According to PBE+U, Eu$_{2}$Hg$_{6}$Zn$_{3}$ in R$\bar{3}$c has a largest atomic spin magnetic moment of 6.760 μ_B.

According to r²SCAN, Li2MnS2O8 in P21/c has a largest atomic spin magnetic moment of 4.600 μ_B. Experiment gives it an ordered moment of 4.59 μB (for Mn, 1.85 K, neutron powder diffraction).

According to PBE+U, Cs2KMn2F9 in P63/mmc has a largest atomic spin magnetic moment of 3.950 μ_B.

At the PBEsol level, TiHf$_{2}$NbO$_{8}$ in Cmm2 shows a largest atomic spin magnetic moment of 0.446 μ_B.

At the HSE06 level, LaGdO2Se in P3m1 (on the lattice of LaGdO2S) shows a largest atomic spin magnetic moment of 6.853 μ_B.

According to PBE+U, BaScVO4 in Cmcm has a largest atomic spin magnetic moment of 1.790 μ_B.

According to PBE+U, Cu$_{4}$Cr$_{3}$NiO$_{8}$ in C2/m has a largest atomic spin magnetic moment of 2.980 μ_B.

At the r²SCAN level, O3-NaRuO$_{2}$ (uniaxial [0001] strain of -3%) shows a largest atomic spin magnetic moment of 0.855 μ_B.

At the PBE level, Li$_{2}$MgMn$_{3}$O$_{8}$ in R$\bar{3}$m (under biaxial strain of -2.4% in the (0001) plane, other dimensions fixed) shows a largest atomic spin magnetic moment of 2.756 μ_B, an energy difference ΔE with respect to the unstrained lattice of 13.32 meV per atom and an average of the two in-plane principal stresses (tension taken as positive) of -8.698 GPa. Measurements on unstrained Li2MgMn3O8 (cation-ordered cubic spinel, P4332) find an ordered moment of 3 μB (powder, for Mn, 1.8 K, SQUID magnetisation isotherm up to 7 T).

At the r²SCAN level, Ba$_{3}$CoSi$_{2}$O$_{8}$ in P$\bar{3}$m1 shows a largest atomic spin magnetic moment of 2.730 μ_B.

According to PBE+U, K$_{2}$ZnMnF$_{7}$ in Imma has a largest atomic spin magnetic moment of 3.830 μ_B.

According to HSEsol, PbRuO$_{3}$ in Pm$\bar{3}$m has a largest atomic spin magnetic moment of 1.087 μ_B.